Crystal	Symmetry	System	Method	Remark	Formation energy [eV per atom]	lab value
Fe2SnBi3O8	Ama2, #40	-	PBE+U	-	-1.60	-
SnWS2Se2	P3m1	-	PBE+D3(BJ)	-	-0.34	-
InAlAsSb	Pm	-	r2SCAN	-	-0.33	-
Ru2IrNiAl4	R-3m	-	PBE	-	-0.78	-
Mg2CdWO6	Imm2	-	PBEsol	-	-2.02	-
ScNbSi4	I4/mmm	-	PBE	-	-0.18	-
Fe3Co2Pt	P-3m1	-	r2SCAN	-	-0.20	-
TaNbC2	Ama2, #40	-	MACE-MPA-0 (machine-learned potential)	-	-0.23	-
KRbInLiCl6	F-43m, #216	-	PET-OMat-S (machine-learned potential)	-	-1.78	-
Ca2AlTaO6	P4/mmm, #123	-	revTPSS	-	-3.02	-
carborundum	R3m, #160	-	PET-OMAD-S (machine-learned potential)	-	0.46	SiC (phase not stated): formation enthalpy = -15 kcal/mol (298 K)
Na2CdPb	F-43m	-	r2SCAN+SOC	-	-0.25	-
SrAu5	P6/mmm, #191	-	r2SCAN+D3(BJ)	-	-0.47	-
Pb2HfTiO6	P4mm, #99	-	PBEsol	-	-2.47	-
CsRbV2F10	Pmc21, #26	-	PBE+U	-	-3.17	-
PdPtSi	P-62m, #189	-	LDA	-	-0.77	-
ScB3N4	Imm2, #44	-	PET-MAD-S 1.6 (machine-learned potential)	doubtful: it includes the strain energy of another functional's geometry	-0.63	-
AlBNP	P3m1	-	SevenNet-0 (machine-learned potential)	-	-0.68	-
ReSSe	-	sheet	r2SCAN+SOC	-	-0.33	-
PbSi2CGe2	Imm2, #44	-	SCAN	doubtful: it includes the strain energy of another functional's geometry	0.29	-
In2BSbAs2	Imm2, #44	-	PET-OMat-S (machine-learned potential)	-	0.03	-
Zr3Ge3N8	R3, #146	-	PET-MAD-S 1.6 (machine-learned potential)	-	-0.80	-
GeSi5N8	R-3m	-	LDA	doubtful: it includes the strain energy of another functional's geometry	-1.13	-
LaSnAlTiO6	F-43m	-	SevenNet-0 (machine-learned potential)	-	-2.78	-
BaPtSb	P-6m2, #187	-	PBE	-	-0.93	-
Sc2In2AlN5	R3m	-	PBEsol	-	-1.00	-
InSbSe2Te	R3m	-	LDA	-	-0.28	-
delafossite CuAlO2	R-3m	-	r2SCAN	-	-2.34	-
Sn3GeO8	Pmmm, #47	-	r2SCAN+rVV10	doubtful: it includes the strain energy of another functional's geometry	-1.92	-
silver pyrovanadate	P-3m1, #164	-	PBE+U	-	-1.25	-
SnPbS2	R-3m, #166	-	MACE-MPA-0 (machine-learned potential)	-	-0.47	-
GaSb	Pa-3	-	PET-OMat-S (machine-learned potential)	-	-0.05	GaSb (F-43m): formation enthalpy = -41.9 kJ/mol, or -0.217 eV per atom